DFT results

K<sub>2</sub>GeI<sub>6</sub> (space group I4/m, tetragonal) by DFT (PBEsol) (remark: without LO-TO splitting) -> highest zone-center phonon frequency 173 cm⁻¹
CaRhCoP2 (space group I-4m2), -0.75% biaxial strain in the (100) plane by N12 -> net magnetic moment 0.11 μB per atom
RbFeF<sub>6</sub> (rubidium iron fluoride) (space group R-3m, rhombohedral), 120° magnetic spiral by LDA+U -> largest spin moment on one atom 2.495 μB, energy relative to the parallel start -1.024 meV per Fe atom
tetragonal ZnRhCo2C (zinc rhodium cobalt carbide) (space group P4/mmm) by rSCAN (remark: doubtful) -> volume 11.2 Å³ per atom
NbMoRuIr5 (space group Pmm2) by r2SCAN meta-GGA -> density of states within about 0.2 eV of the Fermi level 0.458 states/eV per atom
V<sub>2</sub>SiAs<sub>2</sub>S<sub>2</sub> (space group P-6m2, hexagonal) by r2SCAN meta-GGA -> formation energy -0.16 eV per atom
SnMo<sub>3</sub>S<sub>7</sub>Te (space group P3m1, trigonal) by PET-OMat-S+D3(BJ) (machine-learned potential) -> volume 19.2 Å³ per atom
HgCl<sub>2</sub> (mercury chloride) (space group P-3m1, trigonal) by rev-vdW-DF2 (remark: doubtful: two programs disagree under rev-vdW-DF2) -> volume 25.9 Å³ per atom [experimental value: HgCl2 (Pnma): volume 27.37 Å³/atom (diffraction)]
Nb<sub>7</sub>Ni intermetallic (space group Im-3m, cubic), lattice parameters set to V<sub>7</sub>Ni values by DFT (PBEsol) -> density of states within about 0.2 eV of the Fermi level 0.709 states/eV per atom, shear modulus (Hill average) 151.6 GPa, Young's modulus (Hill average) 411.9 GPa, elastic constant C11 686.8 GPa, elastic constant C12 386.4 GPa, elastic constant C44 152.5 GPa
C<sub>6</sub>H<sub>12</sub>N<sub>2</sub>S<sub>4</sub>Sn (space group C2/c, monoclinic) by optB88-vdW (remark: doubtful: it includes the strain energy of another functional's geometry) -> formation energy -0.16 eV per atom
CoB (cobalt boride) (space group Pnma, orthorhombic), biaxially strained by -0.75% in the (100) plane by DFT (PBEsol) -> reflectance at 589 nm 62.20 %, refractive index at 589 nm 2.962, extinction coefficient at 589 nm 3.956, refractive index at 193 nm 2.135, extinction coefficient at 193 nm 1.943
ZnSeO4 (space group I41/a), +0.75% uniaxial strain along [100] by r2SCAN+D3(BJ) -> volume 11.4 Å³ per atom
FePd2Ni (space group P2/m), at 12 GPa by revTPSS -> net magnetic moment 1.09 μB per atom
Cu<sub>2</sub>CdSiTe<sub>4</sub> (space group Aem2, orthorhombic) by HSE06 hybrid DFT -> onset of strong absorption (10 per μm) 2.097 eV, reflectance at 589 nm 31.37 %, refractive index at 589 nm 3.474, extinction coefficient at 589 nm 0.481, refractive index at 193 nm 1.873, extinction coefficient at 193 nm 2.145
Ca<sub>5</sub>In intermetallic (space group C2/m, monoclinic) by PET-OMat-S (machine-learned potential) -> bulk modulus 19 GPa
Cs<sub>2</sub>MnI<sub>6</sub> (cesium manganese iodide) (space group Fm-3m, cubic) by MS1 -> largest spin moment on one atom 3.368 μB
TlVF<sub>8</sub> (thallium vanadium fluoride) (space group Amm2, orthorhombic) by HSE06 hybrid DFT -> formation energy -2.37 eV per atom
TiAu<sub>4</sub> intermetallic (space group I4/m, tetragonal), [110] axis strained uniaxially by +1.5% by HSE12 -> density of states within about 0.2 eV of the Fermi level 0.232 states/eV per atom, energy relative to the unstrained cell 0.901 meV/atom, uniaxial stress, positive in tension 1.128 GPa
BaSr<sub>2</sub>MgTe<sub>4</sub> (barium strontium magnesium telluride) (space group P2/m, monoclinic) by r2SCAN meta-GGA (remark: without LO-TO splitting) -> highest zone-center phonon frequency 170 cm⁻¹
Zr3NbSe8 (space group P-6m2) by HSE06+D3(BJ) -> density of states within about 0.4 eV of the Fermi level 0.236 states/eV per atom
HgCd<sub>6</sub>Se<sub>5</sub>Te<sub>2</sub> (space group R3m, rhombohedral) by DFT (PBEsol) -> formation energy -0.45 eV per atom
CoAu2CuSn2 (space group C2/m) by PET-OMat-S (machine-learned potential) -> volume 18.2 Å³ per atom
Cd2HgS3 (space group Cc) by r2SCAN meta-GGA -> bulk modulus 61 GPa
TiMo<sub>3</sub>Se<sub>2</sub>Te<sub>6</sub> (space group P3m1, trigonal), (0001) in-plane biaxial strain of -1.5%, no out-of-plane cell relaxation by DFT-LDA -> density of states within about 0.4 eV of the Fermi level 0.342 states/eV per atom
HfSn2 (space group Cmcm), +1.5% shear strain between [001] and [010] by DFT-LDA -> reflectance at 589 nm 57.69 %, refractive index at 589 nm 4.103, extinction coefficient at 589 nm 3.571, refractive index at 193 nm 0.746, extinction coefficient at 193 nm 2.754
Cd2Pb3S3Se2 (space group Imm2) by DFT (PBEsol) -> volume 24.4 Å³ per atom
AgCuS2 (space group P21/c) by r2SCAN meta-GGA -> density 5.446 g/cm³, mean distance to the nearest neighbour 2.303 Å, lattice constant a 5.965 Å, lattice constant c 6.025 Å, β of the conventional cell 105.4 °, mean distance from the S site to its 3 nearest neighbours 2.348 Å
Mn<sub>2</sub>NiSi (manganese nickel silicide) (space group I4/mmm, tetragonal) by WC -> density of states within about 0.2 eV of the Fermi level 0.753 states/eV per atom, spin polarisation near the Fermi level 27.64 %, largest spin moment on one atom 2.588 μB
Bi<sub>2</sub>S<sub>3</sub> (bismuth sulfide) (space group R-3m, rhombohedral), P = 2 GPa by TASK -> density of states within about 0.2 eV of the Fermi level 0.119 states/eV per atom
NiPtSi<sub>2</sub> (nickel platinum silicide) (space group Pmc2<sub>1</sub>, orthorhombic) by r2SCAN meta-GGA -> volume 13.5 Å³ per atom
Na<sub>2</sub>AuCoO<sub>4</sub> (sodium gold cobalt oxide) (space group Pm, monoclinic) by DFT (PBEsol) -> lattice constant a 3.587 Å, lattice constant b 5.663 Å, lattice constant c 5.784 Å, density 5.439 g/cm³, mean distance to the nearest neighbour 1.978 Å, β of the conventional cell 108.1 °
Hf6RhSn2 (space group P-62m) by r2SCAN+rVV10 -> density of states within about 0.2 eV of the Fermi level 0.676 states/eV per atom